DFT results

DFT (PBEsol) predicts that HfNb$_{2}$Si$_{2}$C$_{5}$ (space group #160) (biaxial ε$_{∥}$ = -4.5%, (0001) plane) has an average volume per atom of 12 Å3/atom. HSE06 hybrid DFT predicts that WCr$_{2}$PtP (space group #123) (remark: doubtful) has an average volume per atom of 17 Å3/atom. PET-OMat-S (machine-learned potential) gives Co$_{9}$ZnGa$_{2}$ (space group #123) an average volume per atom of 12 Å3/atom. DFT (PBEsol) predicts that CoPt2Ni3Si6 (space group P4mm) (-1% uniaxial strain along [110]) has an average volume per atom of 12 Å3/atom. PET-MAD-S 1.6 (machine-learned potential) predicts that In$_{3}$Ga$_{4}$Sb$_{3}$As$_{4}$ (space group #160) (biaxial ε$_{∥}$ = -1%, (10$\bar{1}$0) plane) has an average volume per atom of 27 Å3/atom. SevenNet-0+D3(BJ) (machine-learned potential) gives Hf$_{3}$ZrO$_{8}$ (space group #8) an average volume per atom of 10 Å3/atom. HSE06 hybrid DFT predicts that PtIn$_{3}$ (space group #139) has an average volume per atom of 21 Å3/atom. rVV10 predicts that C$_{6}$H$_{4}$BCl$_{3}$N$_{2}$Se (space group #12) (P = 6 GPa) has an average volume per atom of 11 Å3/atom. When C6H4BCl3N2Se (C2/m) at ambient pressure is measured, the volume is 14.43 Å³/atom (296 K, diffraction). r2SCAN+SOC gives Zr3AlS (space group Cmcm) an average volume per atom of 20 Å3/atom. PET-OMat-S (machine-learned potential) predicts that CaHgAl$_{4}$Ge$_{2}$ (space group #166) has an average volume per atom of 22 Å3/atom. HSE06+D3 predicts that AuCl$_{3}$ (space group #14) (biaxial ε$_{∥}$ = +0.5%, (001) plane) has an average volume per atom of 29 Å3/atom. When unstrained AuCl3 (P21/c) is measured, the volume is 26.81 Å³/atom (diffraction). r2SCAN+D3(BJ) predicts that C$_{18}$H$_{16}$S$_{2}$ (space group #14) has an average volume per atom of 10 Å3/atom. In experiments on it, the volume is 10.58 Å³/atom (300 K, diffraction).